Computed values

- cubic SrSe (space group Fm-3m), strained +2.4% in shear between [001] and [110]: PET-OMat-S (machine-learned potential) energy relative to the unstrained cell 1.190 meV/atom, shear stress 0.503 GPa
- CO2 (space group P6222), at 9 GPa: LDA volume 8 Å³ per atom [experiment: CO2 (Pa-3) at ambient pressure: volume 14.82 Å³/atom (150 K, diffraction)]